LuScAlN3 in Imm2, No. 44; DFT-HSE06; theoretical band gap 1.53 eV
zinc-blende gallium monoarsenide (110), slab thickness = 16.3 Å; MACE-MPA-0 (machine-learned potential); surface energy 0.57 J/m²; vs lab value: surface energy = 0.76 J/m² ((110) face, fracture surface energy)
Ba2TiSnO6 in Fm-3m, No. 225, In incorporated on the Sn sublattice (In(Sn)), 1 out of 4; DFT-r2SCAN; lattice constant a 8.164 Å; mean distance from the doped site to its 6 nearest neighbours 2.158 Å; change in volume per atom 1.179 %
SrCu4As2 in R-3m, Y substituting for Sr, 1 in 4; DFT-r2SCAN; lattice constant a 4.144 Å; lattice constant c 23.23 Å; mean distance from the doped site to its 14 nearest neighbours 3.241 Å; change in volume per atom -2.476 %
In2Si2O7 in C2/m; DFT-PBEsol; volume 12.0 Å³ per atom; vs lab value: volume = 11.89 Å³/atom (300 K, diffraction)
InGaAs2 in R3m; DFT-PBE; formation energy -0.27 eV per atom
NbSnSeS3 in Pm, No. 6, free-standing 2D crystal, 1L; rVV10; theoretical band gap 0.00 eV
HfPt2Se5Te (010) in Cm, No. 8, slab thickness = 7.5 Å; DFT-PBEsol; mean distance to the nearest neighbour 2.470 Å; distance between the film's outermost nuclei 7.356 Å; shortest distance between two atoms 2.386 Å
trigermanium tetranitride in P31c, No. 159, C incorporated on the N sublattice (C(N)) (site 3 of 4), 1 out of 16; PET-OMat-S (machine-learned potential); substitution energy 2.32 eV
YScN2, slab model of the (110) surface, ~10 Å slab cut parallel to {100} of the cubic parent structure, with Ga occupying the outermost Y sites; DFT-PBE; ionization energy 4.74 eV
Sb2SSeTe in R3m, No. 160; r2SCAN+D4; volume 27.9 Å³ per atom
yttrium oxytelluride (100) in I4/mmm, No. 139, slab thickness = 9.7 Å; DFT-PBEsol; work function 3.40 eV